{"compound": "AuAgIn", "space_group": "R3m", "method": "MACE-MPA-0 (machine-learned potential)", "E_f [eV atom⁻¹]": 0.0}
{"compound": "InSe", "space_group": "R3m", "system": "sheet, 2 layers", "method": "r2SCAN+D4", "electron affinity (EA) [eV]": 4.4, "experiment": "InSe (layered, R3m): electron affinity = 4.45 eV (few layers)"}
{"compound": "MgZnO2", "space_group": "Cm", "system": "(010) surface, 5.0 Å film", "method": "optB88-vdW", "remark": "doubtful: it includes the strain energy of another functional's geometry", "γ_surf [J/m2]": 1.5}
{"compound": "trigonal Hg3SeTe2(11-20) surface", "space_group": "P3m1, no. 156", "system": "t_film = 9.1 Å", "method": "HSE06", "electron affinity (EA) [eV]": 4.2}
{"compound": "trigonal ordered MoSe0.5Te1.5", "space_group": "P3m1, no. 156", "system": "Cl substitutional on Te (site 1 of 3), on 1 of 12 sublattice sites", "method": "optB88-vdW", "remark": "doubtful: it includes the strain energy of another functional's geometry", "substitution energy [eV]": -0.6}
{"compound": "rhombohedral AlIr(11-20) surface", "space_group": "R-3m, no. 166", "system": "t_film = 7.0 Å", "method": "LDA", "γ_surf [J/m2]": 2.5}
{"compound": "trigonal In2GaN3(11-20) surface", "space_group": "P3m1, no. 156", "system": "t_film = 3.4 Å", "method": "PET-OMat-S (machine-learned potential)", "γ_surf [J/m2]": 1.0}
{"compound": "monoclinic SnGe2O6(0 0 1) surface", "space_group": "C2/c, no. 15", "system": "t_film = 10.6 Å", "method": "PBEsol", "electron affinity (EA) [eV]": 6.0}
{"compound": "monoclinic Ir4Pd(1 0 0) surface", "space_group": "C2/m, no. 12", "system": "t_film = 11.9 Å", "method": "r2SCAN", "work function [eV]": 5.4}
{"compound": "nickel", "system": "film, in (0001) orientation,, roughly 8 Å in thickness, outermost Ni sites occupied by Cu", "method": "WC", "work function [eV]": 5.1}
{"compound": "SnGeSb4Te8", "space_group": "C2/m", "method": "HSE06@PBE", "remark": "doubtful: the step to a band edge, which was taken from another method's bands, may not hold here", "calculated band gap E_g [eV]": 0.3}
{"compound": "orthorhombic Ta2WReS8", "space_group": "Pmm2, no. 25", "system": "neutral S vacancy (next to 2 Ta and 1 W), 24-site supercell, all Δμ = 0 relative to the elemental phases", "method": "MACE-MPA-0 (machine-learned potential)", "remark": "doubtful: it includes the strain energy of another functional's geometry", "defect formation enthalpy ΔH_f [eV]": 2.6}
{"compound": "orthorhombic ScNb2VB4(0 1 0) surface", "space_group": "Amm2, no. 38", "system": "t_film = 5.0 Å", "method": "RPBE", "electronic density of states near the Fermi level (within about 0.2 eV) [states/eV per atom]": 0.809}
{"compound": "orthorhombic MnZnF4", "space_group": "Cmmm, no. 65", "system": "neutral Mn vacancy, 24 atoms/cell", "method": "PBE", "total magnetic moment per cell [μB]": 13}
{"compound": "trigonal ordered W0.5Mo0.5N", "space_group": "P3m1, no. 156", "system": "Ti substitutional on W (site 2 of 2), on 1 of 8 sublattice sites", "method": "PBEsol", "electronic density of states near the Fermi level (within about 0.4 eV) [states/eV per atom]": 0.423}
{"compound": "ilmenite CdTiO3", "space_group": "R-3", "system": "(10-11) surface, 4.3 Å film", "method": "r2SCAN", "avg. NN distance r_NN [Å]": 1.885, "geometric slab thickness excluding atomic radii [Å]": 3.471, "smallest interatomic separation [Å]": 1.774}